Simulation summary

## InBNP (P3m1, #156)
HSE06 results
computed smallest direct gap: 0.720 eV

## zinc blende CdTe, (001)-plane biaxial strain: +3.6%, cell clamped out of plane
PW91 results
computed smallest direct gap: 0.418 eV
experimental value: unstrained CdTe (F-43m): band gap 1.44 eV

## TiPdSn (F-43m, #216), keeping the HfPdSn lattice
PBEsol results
computed smallest direct gap: 1.104 eV

## NaCl-type CaS
PBEsol results
computed smallest direct gap: 3.003 eV
experimental value: smallest direct gap 5.3 eV

## BAlN2 (P-4m2)
GW (G₀W₀@PBE) results
computed smallest direct gap: 4.523 eV

## KCuTe (P4/nmm, #129)
HSE06 results
computed smallest direct gap: 1.815 eV

## InSb-I, 4 GPa
PBEsol0 results
computed smallest direct gap: 1.272 eV
experimental value: InSb (sphalerite, F-43m) at ambient pressure: band gap 0.18 eV (at Γ)

## B6O (R-3m), -3% biaxial strain in the (0001) plane
HSE06@PBE results
computed smallest direct gap: 2.959 eV